Simulation summary

crystal  symmetry  case  functional  remark  result  experiment
Ba₂SnMnO₆  Fm-3m, #225  -  GGA-PBEsol  not the ground state  maximum local spin moment 2.486 μ_B  -
CuSeO₃ (copper(II) selenite)  P-1, #2  at a pressure of 6 GPa  r²SCAN+D3(BJ)  not the ground state  maximum local spin moment 0.674 μ_B  CuSeO3 (P21/c): ordered moment 0.73 μB (for Cu, the larger of two copper sites' moments, at 1.5 K, by neutron diffraction, on a powder and a single crystal)
Cr2AlGaS6  Cm  -  optB88-vdW+U  -  maximum local spin moment 3.076 μ_B  -
Mn₂SnSe₄  P2/m, #10  -  r²SCAN  -  maximum local spin moment 4.463 μ_B  -
NaOsO3  R-3c  -  LDA  -  maximum local spin moment 0.001 μ_B  NaOsO3 (perovskite, Pnma): ordered moment 1 μB (for Os)
CaMnSe₂O₈  C2/m, #12  at the lattice parameters of CaMnS₂O₈  r²SCAN  -  maximum local spin moment 4.330 μ_B  -
double perovskite Ba₂HoSbO₆  -  (001) in-plane biaxial strain of -1.5%  HSE  not the ground state  maximum local spin moment 3.940 μ_B  -
La₅YMo₂O₁₂  P1, #1  -  HISS  not the ground state  maximum local spin moment 2.076 μ_B; ΔE_mix vs. R-3 Y₃MoO₆ and R-3 La₃MoO₆ 7.112 meV atom⁻¹  -
CuSiO₃ (copper metasilicate)  Pmma, #51  (001) in-plane biaxial strain of +1%  LDA  not the ground state  maximum local spin moment 0.641 μ_B  -
Tl₂VF₆  Fm-3m, #225  +1.6% [111] uniaxial strain  PBEsol+SOC  -  maximum local spin moment 0.962 μ_B; largest absolute orbital contribution to an atom's magnetic moment 0.068 μ_B  -
EuCuSF  P4/nmm, #129  -  HSE12s  -  maximum local spin moment 6.886 μ_B  -
TiWSi2O8  Imm2  -  HSE  -  maximum local spin moment 0.829 μ_B  -
Mn₂AlSi  P4/mmm, #123  -  r²SCAN  doubtful: the cells may be in different spin or electronic states, so their differences needn't come from the stated change  maximum local spin moment 1.430 μ_B  -
CuGeF₆  P-1, #2  (001) in-plane biaxial strain of -1.5%  r²SCAN  -  maximum local spin moment 0.818 μ_B; ΔE vs. the undeformed cell 0.821 meV atom⁻¹; direction-averaged in-plane stress σ_ip (positive for tension) -0.804 GPa  -
Na₂CrOCl₅  Cm, #8  -  SCAN  -  maximum local spin moment 1.227 μ_B  -
LuDyO₄  Cm, #8  -  TM  -  maximum local spin moment 4.788 μ_B  -
Sn3VS7Te  P3m1  -  HSE06+D3(BJ)  -  maximum local spin moment 1.783 μ_B  -
Ag₂FeSnS₄  Fmm2, #42  -  AM05+U  -  maximum local spin moment 3.478 μ_B  -
Na₂V₂Br₅Cl  Amm2, #38  -  BLYP+U  not the ground state  maximum local spin moment 2.708 μ_B  -
wolframite nickel(II) tungstate  -  +1.5% biaxial (010) strain at constant perpendicular cell length  GGA-PBEsol  not the ground state  maximum local spin moment 1.545 μ_B; ΔE vs. the undeformed cell 5.750 meV atom⁻¹; direction-averaged in-plane stress σ_ip (positive for tension) 5.688 GPa  NiWO4 (P2/c): ordered moment 2.25 μB (for Ni, by neutron diffraction, on a single crystal)
CsOsF6  R-3m  -  GGA-PBEsol  -  maximum local spin moment 1.587 μ_B  -
CrSbF₆  R-3, #148  -  r²SCAN  doubtful: two programs disagree under PBEsol  maximum local spin moment 2.560 μ_B  -
Ru₃NbN₄  Pm-3m, #221  -  vdW-DF-cx  doubtful  maximum local spin moment 0.000 μ_B  -
MnBeZn₂O₄  I-42m, #121  -  GGA-PBEsol  -  maximum local spin moment 4.020 μ_B  -
LiFeF₄  Cmmm, #65  +1.6% [100] uniaxial strain  MS1  -  maximum local spin moment 4.265 μ_B  -
BaSrCrTaO6  F-43m  -  mTASK  not the ground state  maximum local spin moment 3.034 μ_B  -
NiC₂N₂SeS  Cm, #8  -  PBEsol+SOC  -  maximum local spin moment 1.260 μ_B; largest absolute orbital contribution to an atom's magnetic moment 0.101 μ_B  -
La₂CrCoO₆  R-3, #148  -  mBEEF  -  maximum local spin moment 2.872 μ_B  -
InSnCrF₆  P3, #143  -  LDA  -  maximum local spin moment 2.698 μ_B  -
O (oxygen)  P4₂/mnm, #136  at a pressure of 3 GPa  r²SCAN+D3(BJ)  -  maximum local spin moment 0.657 μ_B  -
Cs₂Pd₂CoS₄  Fmmm, #69  -  PBEsol+SOC  -  maximum local spin moment 0.969 μ_B; largest absolute orbital contribution to an atom's magnetic moment 0.166 μ_B  -
MnTiF₆ (manganese(II) hexafluorotitanate)  Fm-3m, #225  uniaxial strain ∥ [111]: +2%, transverse dimensions constant  GGA-PBEsol  -  maximum local spin moment 4.332 μ_B; ΔE vs. the undeformed cell 1.884 meV atom⁻¹; uniaxial stress σ (positive in tension) 1.937 GPa  -